rock salt RbBr (Fm-3m, #225) by the RPA on the volume (on PBEsol's orbitals) → equilibrium volume V0 within the random phase approximation (RPA) 40.23 Å^3/atom [measured: volume = 40.65 Å³/atom (diffraction)]
Yb2NiSi (Amm2, #38) by PBE → ΔEf -0.48 eV per atom
BiOI (P4/nmm, #129) by PBE → theoretical direct gap Eg^dir 1.88 eV [measured: smallest direct gap = 1.94 eV (298 K, optical absorption)]
AgAuBr4 (P21/c, #14) by rev-vdW-DF2 → mass per unit volume 6.29 g/cm3, E_compound − E_competing phases 29 meV atom⁻¹
Li3MnBr2Cl3 (Pm) by r²SCAN+U → atomic volume 23.3 Å^3/atom
CoFe3Al2O8 (C2221, #20), transition: Curie by r²SCAN+U fit to orders, Monte Carlo → Curie temperature from energy mapping 158 K
Cs2NaAuF6 (P4/mmm, #123) by r²SCAN+rVV10 → net spin moment 0.00 Bohr magnetons per atom
VMoB4 (P21/m, #11) by r2SCAN → ΔEf -0.57 eV per atom
BeMoO4 (P63mc, #186) by HSE06 → theoretical direct gap Eg^dir 5.47 eV
ordered In0.5Al0.5BO3 (R-3, #148) by r2SCAN → net spin moment 0.00 Bohr magnetons per atom
PbBiO2Cl (I4mm) by HSE06+D3 → theoretical direct gap Eg^dir 2.86 eV, mass per unit volume 8.66 g/cm3, E_compound − E_competing phases 9 meV atom⁻¹ [measured: PbBiO2Cl (alloy, I4/mmm): band gap = 2.4 eV (absorption edge in diffuse reflectance at ambient pressure); PbBiO2Cl (perite, Cmcm): density = 8.16 g/cm³]
alpha-SnS (Pnma) by HSE06 → theoretical bandgap 0.61 eV [measured: band gap = 1.1 eV (orthorhombic, approximate)]
1T-MnS2 (P-3m1, #164) by r2SCAN → atomic volume 19.5 Å^3/atom [measured: MnS2 (Pa-3): volume = 18.76 Å³/atom (diffraction)]
Li2BeF4 (I-42d, #122) by DD-r²SCANH → theoretical bandgap 14.84 eV
vacancy-ordered double perovskite K2SnBr6 (Fm-3m, #225) by HSE06 → theoretical direct gap Eg^dir 1.98 eV
FrCs3Cl4 (Im-3m, #229) by r²SCAN+rVV10 → net spin moment 0.00 Bohr magnetons per atom
TmPd2Sb (Fm-3m, #225), compare: mixture by PBEsol (remark: 4f levels left out) → PBEsol equilibrium volume 18.44 Å^3/atom, E_f (PBEsol) -0.892 eV per atom
Na2Ni3O6 (C2/m, #12) by r²SCAN+U → mass per unit volume 4.61 g/cm3, E_compound − E_competing phases -4 meV atom⁻¹
Cr2UO6 (Fddd, #70) by r²SCAN+rVV10 → theoretical bandgap 0.88 eV
Li5Fe2N4 (I222, #23) by r2SCAN → maximum magnetic moment on an individual atom 2.91 μ_B, spontaneous magnetization 0.00 T
Ac2CoMnO6 (C2/m, #12), element: Co by PBEsol+U+V → mean Hubbard parameter U from linear-response calculations 8.46 eV, average metal–ligand intersite Hubbard V from linear response 0.88 eV, d character of the VBM (PBEsol+U+V) 12 %
NaOH (Ama2, #40) by r²SCAN+rVV10 → net spin moment 0.00 Bohr magnetons per atom
Mg2Au5 (C2/m, #12) by r2SCAN → mass per unit volume 14.15 g/cm3, E_compound − E_competing phases 1 meV atom⁻¹, E_coh per atom 3.37 eV per atom, density of states at the Fermi level 0.24 per eV per atom
MoOBr4 (I4, #79) by r²SCAN+rVV10 → ΔEf -0.92 eV per atom
Cs3TeI (Pnma, #62) by PBE → mass per unit volume 3.62 g/cm3, E_compound − E_competing phases 35 meV atom⁻¹, E_coh per atom 2.39 eV per atom
NpCoP (P-6m2, #187) by r2SCAN → mass per unit volume 10.54 g/cm3, E_compound − E_competing phases 71 meV atom⁻¹, E_coh per atom 5.07 eV per atom, density of states at the Fermi level 0.77 per eV per atom
Na2Li3Mn3O8 (P-4, #81) by r²SCAN+U (remark: the magnetic order is undecided) → maximum magnetic moment on an individual atom 3.17 μ_B, spontaneous magnetization 0.14 T, magnetic energy difference ΔE = E_other − EFM (lowest-energy other order) -24 meV per magnetic atom
NaFeAs (P4/nmm, #129) by PBE → atomic volume 18.3 Å^3/atom
Mn2V3O8 (C2/m, #12) by r²SCAN+U → maximum magnetic moment on an individual atom 4.15 μ_B, spontaneous magnetization 0.00 T, magnetic energy difference ΔE = E_other − EFM (lowest-energy other order) -3 meV per magnetic atom
Co3H (P63/mmc, #194) by r2SCAN → net spin moment 1.26 Bohr magnetons per atom
LiMnO(PO4) (P-1, #2) by r²SCAN+U fit to orders → width of the magnon spectrum from mapping the energies of magnetic orders onto a spin model 25 meV, Curie-Weiss temperature from energy mapping -103 K, spin-wave speed c from a spin model fitted to the energies of magnetic orderings 10.5 km/s, MFA antiferromagnetic transition temperature T_N by energy-mapping analysis 133 K
MnCoSi (P-62m, #189) by r2SCAN → mass per unit volume 6.56 g/cm3, E_compound − E_competing phases 24 meV atom⁻¹, E_coh per atom 4.65 eV per atom, density of states at the Fermi level 0.48 per eV per atom